Simulation summary

Within DFT (r2SCAN), Ga4As3Bi (space group Pmm2, #25) (remark: without LO-TO splitting) is found to have a highest phonon wavenumber at q = 0 (without LO–TO splitting) of 262 cm-1.
1T-SnSe2 (space group P-3m1) was studied in r²SCAN+rVV10 (remark: without LO-TO splitting), where its highest phonon wavenumber at q = 0 (without LO–TO splitting) equals 250 cm-1.
Nb2SiS (space group Imm2, #44) was studied in SevenNet-0 (machine-learned potential) (remark: without LO-TO splitting), where its highest phonon wavenumber at q = 0 (without LO–TO splitting) equals 360 cm-1.
Experimentally, unstrained GaSb (zinc blende, F-43m) has a highest zone-centre phonon of 225.6 cm⁻¹ (Raman scattering). Within DFT-PBEsol, gallium antimonide (GaSb) (on the lattice of InSb) (remark: without LO-TO splitting) is found to have a highest phonon wavenumber at q = 0 (without LO–TO splitting) of 166 cm-1.